DFT results

Mn<sub>3</sub>CoFe<sub>6</sub>Ni<sub>6</sub> intermetallic (space group No. 107), +1.5% uniaxial strain along [001]; MEAM (force field); atomic volume: 11.6 Å³/atom
MnRu<sub>2</sub>In<sub>3</sub> intermetallic (space group No. 123); PBEsol; theoretical density: 10.21 g/cm^3; average nearest-neighbor distance ⟨d<sub>NN</sub>⟩: 2.744 Å; cell parameter a: 3.241 Å; unit-cell parameter c: 9.318 Å; average of the 14 shortest interatomic distances from the Ru site: 2.952 Å
zinc scandium aluminum oxide (Zn<sub>2</sub>Sc<sub>3</sub>AlO<sub>8</sub>) (space group No. 166); PBEsol; formation enthalpy: -2.90 eV/atom
lead magnesium selenide (Pb<sub>5</sub>MgSe<sub>6</sub>) (space group No. 12); GFN1-xTB (tight binding); lowest zone-center optical phonon frequency (negative if imaginary): 24.94 cm^-1
C<sub>2</sub>H<sub>6</sub>Zn (space group No. 14), at 0.5 GPa; CHGNet 0.3.0+D3(BJ) (machine-learned potential); atomic volume: 8.6 Å³/atom [lab value: C2H6Zn (P21/c) at ambient pressure: volume = 10.61 Å³/atom (150 K, diffraction)]
iridium oxide (IrO<sub>2</sub>) (space group No. 136); PBEsol; atomic volume: 10.5 Å³/atom [lab value: volume = 10.68 Å³/atom (diffraction)]
C5H5ClIP (space group P21/m); DD-r²SCANH; theoretical minimum direct band gap: 5.112 eV
CrFCl<sub>2</sub> (space group No. 71), +2% biaxial strain in the (001) plane, other dimensions held; HSE06; theoretical bandgap: 3.29 eV
Ru<sub>4</sub>Cu<sub>3</sub>Ag<sub>2</sub> intermetallic (space group No. 44); PBEsol; atomic volume: 13.4 Å³/atom
CS<sub>2</sub> (space group No. 205); r²SCAN+rVV10; atomic volume: 25.8 Å³/atom
Fe<sub>5</sub>Ga<sub>2</sub>Al intermetallic (space group No. 139), no spin; rMS-RPBEl; theoretical bandgap: 0.00 eV
ZnCdMnNbO<sub>6</sub> (space group No. 1), spins alternating (010) planes; HISS; atomic volume: 11.1 Å³/atom
chromium oxide (CrO) (space group No. 131), -2.4% biaxial strain in the (001) plane, other dimensions held; HSE06; theoretical bandgap: 2.97 eV
Pd<sub>2</sub>NiSn<sub>4</sub> intermetallic (space group No. 166), +3% uniaxial strain along [1-100]; HSE06; atomic volume: 20.2 Å³/atom
SnMo<sub>2</sub>Se<sub>4</sub>Te<sub>2</sub> (space group No. 8); HISS; density of states within about 0.2 eV of the Fermi energy: 0.217 states/eV per atom
orthorhombic perovskite FeTiO<sub>3</sub>; r2SCAN (remark: not the ground state); largest single-site spin moment (m<sub>max</sub>): 3.667 Bohr magnetons [lab value: FeTiO3 (ilmenite, R-3): ordered moment = 4 μB (for Fe)]
Sc6SnGeO4 (space group C2/m); SevenNet-l3i5 (machine-learned potential); atomic volume: 15.2 Å³/atom
In2Al2SeS3 (space group Cm), Cm order with 60% unlike pairs; MACE-MPA-0 (machine-learned potential); E<sub>rel</sub> (reference: Cm ordering, 40% unlike pairs): 0.512 meV atom⁻¹
Rb2Na3Br5 (space group C2/m), +1% uniaxial strain along [001]; B1WC; theoretical minimum direct band gap: 5.119 eV
Fe3Co4Ga (space group P4/mmm); PBEsol; density of states within about 0.2 eV of the Fermi energy: 0.573 states/eV per atom; spin polarisation of the electronic states near the Fermi level: -38.56 %; largest single-site spin moment (m<sub>max</sub>): 2.747 Bohr magnetons; MAE (positive for easy axis): -0.009 meV atom⁻¹; MCA energy density (+ easy axis, − easy plane): -0.130 MJ/m³; atomic orbital magnetic moment (most magnetic element): 0.054 Bohr magnetons
cadmium mercury zinc sulfide (Cd<sub>2</sub>HgZnS<sub>4</sub>) (space group No. 160); HSE06; theoretical minimum direct band gap: 1.587 eV
beryllium mercury zinc sulfide (Be<sub>2</sub>HgZnS<sub>4</sub>) (space group No. 8); HSE06; theoretical bandgap: 2.85 eV
Ta<sub>2</sub>ReTe<sub>3</sub>S<sub>3</sub> (space group No. 8); optPBE-vdW; atomic volume: 24.0 Å³/atom
Zn<sub>2</sub>SnPbW<sub>2</sub>O<sub>12</sub> (space group No. 147); HSE06; theoretical bandgap: 2.79 eV